X2-Y2SiO5 (C2/c) / r2SCAN+D4 / a-axis lattice constant 14.404 Å / b-axis length 6.711 Å / lattice parameter c 10.389 Å / unit-cell angle β 122.21 deg [experiment: a = 14.406, b = 6.728, c = 10.421 Å (diffraction, on the paper's own axes)]